DFT results

According to PET-OMat-S (machine-learned potential), sodium azide (NaN3) in R-3m (external pressure of 6 GPa) (remark: without LO-TO splitting) has a highest-frequency Γ mode without LO–TO splitting of 2325 cm-1.
At the DFT-r2SCAN level, half-Heusler LiInGe in F-43m shows a mean atomic volume of 21.0 Å³ per atom.
According to DFT-PBEsol, blue gold (AuIn2) (-0.8% (001) biaxial strain) has a resistivity ρ at 300 K of 7.7 μΩ·cm. Measurements on unstrained AuIn2 (Fm-3m) find a resistivity of 6.3 μΩ cm (273 K).
According to revPBE, RuCuTi2 in P4/mmm (in the RuCuAl2 lattice) has a D(E) averaged from about 0.2 eV below to about 0.2 eV above EF of 0.868 states/eV per atom and a mean Fermi speed of 2.835 10⁵ m/s.
At the DFT-PBEsol level, zincblende boron phosphide in F-43m shows a mean atomic volume of 11.6 Å³ per atom. As measured, it has a volume of 11.77 Å³/atom (diffraction).
According to MACE-MPA-0 (machine-learned potential), D022 vanadium trialuminide in I4/mmm (uniaxial strain ∥ [110]: -0.8%) has a mean atomic volume of 14.1 Å³ per atom.
According to GFN1-xTB (tight binding), c-boron nitride (-3% (110) biaxial strain) has a hole effective mass (harmonic mean over directions) of 0.755 m0, an E_strain of 35.36 meV per atom and an average of the two in-plane principal stresses (tension taken as positive) of -33.72 GPa.
At the DFT-PBE level, CuInO2 in I-42d shows a mean atomic volume of 14.3 Å³ per atom. Experimentally, CuInO2 (R-3m) has a volume of 13.60 Å³/atom (diffraction).
At the DFT-PBEsol level, Al3P2N in Imm2 (remark: without LO-TO splitting) shows a highest-frequency Γ mode without LO–TO splitting of 656 cm-1.
According to DFT-PBEsol, wurtzite zinc(II) sulfide in P63mc has a C33 of 148.0 GPa, a C44 of 28.34 GPa, a Poisson's ratio (Voigt–Reuss–Hill average) of 0.312, a longitudinal wave speed cL in a polycrystal of 5.424 km s⁻¹, a transverse acoustic velocity vT in polycrystalline form of 2.835 km s⁻¹ and a ΘD (elastic) of 352.4 K. When it is measured, the C33 is 138 GPa (single crystal, ultrasonic), the C44 is 28.6 GPa and the Poisson's ratio is 0.31 (single crystal). When ZnS (phase not stated) is measured, the Debye temperature is 325 K (high-temperature limit). When ZnS (sphalerite, F-43m) is measured, the longitudinal speed of sound is 5.36 km/s and the transverse speed of sound is 2.56 km/s (mean value for mineral).
According to DFT-r2SCAN, CaAl2C2 in P-3m1 has a hole effective mass (harmonic mean over directions) of 0.472 m0.
At the DFT-r2SCAN level, ScLiGe in P63mc shows a ρ_calc of 4.035 g/cm³, a mean NN distance of 2.605 angstrom, a unit cell dimension a of 4.253 angstrom, a lattice parameter c of 6.542 angstrom and a mean bond length between the Li site and its 7 nearest neighbours of 2.724 angstrom.
At the DFT-r2SCAN level, RbLiO in P4/nmm shows a me* of 0.48 m0.
According to DFT-HSE06, sphalerite zinc telluride (uniaxial strain ∥ [111]: +2%) has a computed band gap of 2.15 eV. As measured, unstrained ZnTe (cubic, F-43m) has a band gap of 2.25 eV (300 K).
According to DFT-PBEsol, AgAuSn in R3m has a D(E) averaged from about 0.2 eV below to about 0.2 eV above EF of 0.312 states/eV per atom, a mean Fermi speed of 9.326 10⁵ m/s, a shear modulus (VRH average) of 19.14 GPa, a Young's modulus (Voigt–Reuss–Hill average) of 53.58 GPa, a C11 of 94.88 GPa and a C12 of 74.14 GPa.
At the DFT-PBEsol level, Rb4IF3 in Pm-3m shows a me* of 0.47 m0.
At the PET-OMAD-S (machine-learned potential) level, fluorite CdF2 in Fm-3m (at 2.5 GPa) shows a shear modulus (VRH average) of 29.61 GPa, a Young's modulus (Voigt–Reuss–Hill average) of 81.97 GPa, a C11 of 187.2 GPa, a C12 of 83.15 GPa, a C44 of 19.93 GPa and a Poisson's ratio (Voigt–Reuss–Hill average) of 0.384. As measured, CdF2 (Fm-3m) at ambient pressure has a shear modulus of 33 GPa. As measured, CdF2 (cubic, Fm-3m) at ambient pressure has a C12 of 67 GPa. As measured, CdF2 (fluorite, Fm-3m) at ambient pressure has a C11 of 184 GPa (single crystal, 295 K), a C44 of 21.75 GPa (single crystal, 300 K, ultrasonic) and a Poisson's ratio of 0.36 (295 K, Hill average of single-crystal constants, ultrasonic pulse).
At the DFT-PBE level, fcc Ca in Fm-3m (remark: doubtful: the average over energy may be far from the value at the Fermi level itself, and can even change the other way) shows a D(E) averaged from about 0.4 eV below to about 0.4 eV above EF of 1.174 states/eV per atom.
According to DFT-r2SCAN, L12-ordered Au3Cu has a mean Fermi speed of 9.603 10⁵ m/s.
According to DFT-PBEsol, rocksalt potassium hydride has a Poisson's ratio (Voigt–Reuss–Hill average) of 0.202, a longitudinal wave speed cL in a polycrystal of 4.457 km s⁻¹, a transverse acoustic velocity vT in polycrystalline form of 2.723 km s⁻¹ and a ΘD (elastic) of 321.0 K.
According to DFT-PBEsol, wurtzite indium(III) nitride in P63mc (external pressure of 1.5 GPa) has a C44 of 47.32 GPa, a Poisson's ratio (Voigt–Reuss–Hill average) of 0.333, a longitudinal wave speed cL in a polycrystal of 5.527 km s⁻¹, a transverse acoustic velocity vT in polycrystalline form of 2.767 km s⁻¹ and a ΘD (elastic) of 371.9 K. Measurements on InN (P63mc) find a C44 of 55 GPa (film, grazing-incidence inelastic x-ray scattering). Measurements on InN (wurtzite, P63mc) at ambient pressure find a Debye temperature of 660 K (calorimetric, calorimetry).
According to PBEsol on HSE06 bands+SOC, rutile stannic oxide in P42/mnm (+1.5% (001) biaxial strain) has a one-third of the trace of the electron mobility tensor at 300 K of 348.3 cm²/Vs, an average electron mobility μe parallel to the strain plane at 300 K of 299.4 cm²/Vs and a 300 K electron mobility, perpendicular to the plane of strain of 445.9 cm²/Vs. Measurements on unstrained SnO2 (P42/mnm) find an electron mobility of 240 cm²/(V s) (approximate).
At the PET-OMat-S (machine-learned potential) level, TiAgMoAl5 in P4/mmm shows a shear modulus (VRH average) of 65.03 GPa, a Young's modulus (Voigt–Reuss–Hill average) of 165.0 GPa, a C11 of 176.7 GPa, a C12 of 100.5 GPa, a C13 of 83.26 GPa and a C33 of 181.3 GPa.
At the DFT-r2SCAN level, NiSi3P4 in I-42m (+1% (001) biaxial strain) shows a mean atomic volume of 17.5 Å³ per atom. When unstrained NiSi3P4 (I-42m) is measured, the volume is 17.22 Å³/atom (diffraction).
According to DFT-PBE, cuprous bromide (CuBr) in P63mc (in the CuCl lattice) has a me* of 0.15 m0. When unstrained CuBr (F-43m) is measured, the electron mass is 0.28 m_e (from emission band temperature shift, exciton-electron collision emission).
According to PBE+D3(BJ), cristobalite-like boron phosphate (external pressure of 3 GPa) has a me* of 0.64 m0.
According to DFT-HSE06, Zn4SeS3 in P-43m (remark: doubtful: it includes the strain energy of another functional's geometry) has an excess enthalpy over a mechanical mixture of F-43m ZnSe and F-43m ZnS of 7.151 meV per atom.
According to DFT-PBE, Ni2AgGe in Fm-3m has a D(E) averaged from about 0.2 eV below to about 0.2 eV above EF of 0.580 states/eV per atom and a mean Fermi speed of 5.662 10⁵ m/s.
At the DFT-PBEsol level, Li3In2 in R-3m shows a K0 of 34 GPa.
According to DFT-PBEsol, InGaAlN3 in P3m1 (-1.6% (0001) biaxial strain) has a (0001) out-of-plane strain of 0.791 %.
According to PET-OMAD-S (machine-learned potential), RuNiAl2 in Fm-3m has a K0 of 183 GPa.
At the DFT (LDA) level, BeSO4 in I-4 (+2.4% biaxial strain in the (001) plane, other dimensions held) (remark: doubtful) shows a hole effective mass (harmonic mean over directions) of 4.847 m0.